DFT results

Within DFT (PBEsol), the (112̄0) facet of Mo1 N2 Zr1 (P6̄m2) (4.5 Å film) is found to have a surface energy of 1.90 J/m².

Within DFT (PBEsol), the (100) facet of Co1 Si1 V1 (Pnma) (8.9 Å film) is found to have a work function of 4.88 eV.

When Mo0.5W0.5S2 (R3m) is measured, the optical gap is 1.87 eV (nanostructure, 1 layer, 295 K, reflectance contrast). Within GFN1-xTB (tight binding), P incorporated on the S sublattice (site 3 of 4) in Mo1 S4 W1 (R3m) (under +1% of biaxial strain in the (0001) plane, 1 in 16) is found to have a calculated widest gap near the Fermi level of 0.486 eV and a calculated gap between filled and empty levels of 0.000 eV.

Within vdW-DF-C09, the (112̄0) facet of Al1 N2 Sc1 (P3m1) (6.7 Å film) is found to have a calculated band gap of 2.36 eV.

Within DFT (PBE), As incorporated on the Se sublattice in a sheet of Ga2 S1 Se1 (1 in 8) is found to have a net spin moment of the cell of 1 μB and a largest spin moment on one atom of 0.160 μB.

As measured, bulk ZrO2 (monoclinic, P21/c) has a smallest direct gap of 5.3 eV (electron energy loss spectroscopy). The (001) facet of orthorhombic-II ZrO₂ (6.5 Å film) was studied in DFT (PBEsol), where its calculated smallest direct gap equals 3.719 eV.

The (010) facet of C1 Cl2 N2 Sr2 (C2/m) (8.5 Å film) was studied in DFT (PBEsol), where its calculated band gap equals 3.29 eV.

Sb substituting for Si (next to 2 Mo, 6 Si, 3 Ti and 1 W) in Ti2WMoSi4 (Pmm2) (6.25% Sb) was studied in LAK, where its density of states within about 0.4 eV of the Fermi level equals 0.433 states/eV per atom.

A 2D slab of Hg1 S2 Sn1 (R3m) (3 layers) was studied in rev-vdW-DF2, where its mean distance to the nearest neighbour equals 2.611 Å, its height between the outermost atoms equals 20.42 Å and its mean spacing of the layers equals 7.705 Å.

TaNb5AsP5 (Cm) was studied in DFT (PBEsol), where its lattice constant a equals 11.83 Å, its lattice constant b equals 3.327 Å and its lattice constant c equals 10.04 Å.

Within DFT (PBE), the (101̄0) facet of Al3 Cu2 (P3̄m1) (14.4 Å film) is found to have a surface energy of 1.35 J/m².

Measurements on bulk SiC (3C, F-43m) find a band gap of 2.2 eV (298 K). Within HSE06@PBE, the (110) facet of 3C-SiC (F4̄3m) (15.4 Å film, hydrogen-capped) is found to have a calculated band gap of 2.61 eV.